DFT results

Task: estimate the PBEsol result for Zr3Zn in Pm-3n (remark: without LO-TO splitting).
Answer: highest Γ-point phonon frequency 244 cm⁻¹

Task: estimate the HSE06 result for KRhSe₂ in R3m, rhombohedral (+3% biaxial strain in the (0001) plane, other dimensions held) (remark: without LO-TO splitting).
Answer: highest Γ-point phonon frequency 241 cm⁻¹

Task: estimate the PBEsol result for Sr₂P₂O₇ in C2/m, monoclinic (remark: without LO-TO splitting).
Answer: highest Γ-point phonon frequency 1065 cm⁻¹

Task: estimate the MACE-MPA-0 (machine-learned potential) result for Mg₄IrPdGe₂ in P6̄m2, hexagonal (remark: without LO-TO splitting).
Answer: highest Γ-point phonon frequency 314 cm⁻¹

Q: What does r²SCAN give for Sc4S3O4 in Amm2 (remark: without LO-TO splitting)?
A: The highest Γ-point phonon frequency is 601 cm⁻¹.

Q: What does r²SCAN+D3(BJ) give for ZrS₂ in R3̄m, rhombohedral (remark: without LO-TO splitting)?
A: The highest Γ-point phonon frequency is 354 cm⁻¹.
In experiments on ZrS2 (P-3m1), the highest zone-centre phonon is 335 cm⁻¹ (Raman at room temperature).

Q: What does PBEsol give for ordered GeS₀.₂Se₀.₂Te₀.₆ in Cm, monoclinic (+1% biaxial strain in the (001) plane) (remark: without LO-TO splitting)?
A: The highest Γ-point phonon frequency is 235 cm⁻¹.

Q: What does HSE12 give for NaGaAs in C2/m, monoclinic (at 6 GPa) (remark: without LO-TO splitting)?
A: The highest Γ-point phonon frequency is 296 cm⁻¹.

Task: estimate the PET-MAD-S 1.6 (machine-learned potential) result for zinc-blende Si₀.₅Ge₀.₅ (+3.6% shear strain between [001] and [110]) (remark: without LO-TO splitting).
Answer: highest Γ-point phonon frequency 418 cm⁻¹
Measurements on Si0.5Ge0.5 (diamond-type random alloy, Fd-3m) find a highest zone-centre phonon of 490 cm⁻¹ (film, 300 K, Raman scattering).

Task: estimate the HSE06 result for Ca₂AlF₈ in C2/m, monoclinic (+4.5% shear strain between [100] and [010]) (remark: without LO-TO splitting).
Answer: highest Γ-point phonon frequency 589 cm⁻¹

Task: estimate the r²SCAN result for SnCSi in Imm2, orthorhombic (+2.4% biaxial strain in the (001) plane) (remark: without LO-TO splitting).
Answer: highest Γ-point phonon frequency 581 cm⁻¹

Q: What does HSE06 give for Cs2KCo3Se6 in C2/m (+1.2% biaxial strain in the (100) plane) (remark: without LO-TO splitting)?
A: The highest Γ-point phonon frequency is 287 cm⁻¹.

Task: estimate the HSE12s result for Cd3PClI2 in Pm (remark: without LO-TO splitting).
Answer: highest Γ-point phonon frequency 340 cm⁻¹

Q: What does r²SCAN+rVV10 give for Ge₂MnSe₄ in R3̄m, rhombohedral (at 3 GPa) (remark: without LO-TO splitting)?
A: The highest Γ-point phonon frequency is 267 cm⁻¹.

Task: estimate the PBEsol result for BaCrO₃ in Pm3̄m, cubic (on the lattice of BaMoO3) (remark: without LO-TO splitting).
Answer: highest Γ-point phonon frequency 400 cm⁻¹

Q: What does rVV10 give for MoP in P-6m2 (+2.4% uniaxial strain along [1-100]) (remark: without LO-TO splitting)?
A: The highest Γ-point phonon frequency is 385 cm⁻¹.
In the lab, unstrained MoP (P-6m2) shows a highest zone-centre phonon of 409 cm⁻¹ (single crystal, Raman at room temperature).

Q: What does SevenNet-0 (machine-learned potential) give for Ga₄AlN₄As in I4̄m2, tetragonal (at 5 GPa) (remark: doubtful: it relaxed to a cell whose proportions differ from the given one's by over 8%; without LO-TO splitting)?
A: The highest Γ-point phonon frequency is 643 cm⁻¹.

Task: estimate the PET-OMAD-S (machine-learned potential) result for NbWRuC₃ in Cm, monoclinic (remark: without LO-TO splitting).
Answer: highest Γ-point phonon frequency 663 cm⁻¹

Task: estimate the PBEsol result for WC-type MoC (-1% biaxial strain in the (0001) plane) (remark: without LO-TO splitting).
Answer: highest Γ-point phonon frequency 626 cm⁻¹

Task: estimate the MACE-MPA-0 (machine-learned potential) result for CaFe2Si2N in I4/mmm (remark: without LO-TO splitting).
Answer: highest Γ-point phonon frequency 807 cm⁻¹

Task: estimate the HSE06 result for SrAl₂S₄ in I422, tetragonal (on the lattice of BaAl2S4) (remark: without LO-TO splitting).
Answer: highest Γ-point phonon frequency 512 cm⁻¹

Task: estimate the PET-MAD-S 1.6 (machine-learned potential) result for ordered Hg₀.₄Cd₀.₆S₀.₄Te₀.₆ in Imm2, orthorhombic (on the lattice of Hg2Zn3S2Te3) (remark: without LO-TO splitting).
Answer: highest Γ-point phonon frequency 303 cm⁻¹

Task: estimate the LDA result for IrCu2Al in F-43m (remark: without LO-TO splitting).
Answer: highest Γ-point phonon frequency 318 cm⁻¹

Task: estimate the vdW-DF3-opt2 result for Sr₂SI₂ in R3̄m, rhombohedral (remark: without LO-TO splitting).
Answer: highest Γ-point phonon frequency 217 cm⁻¹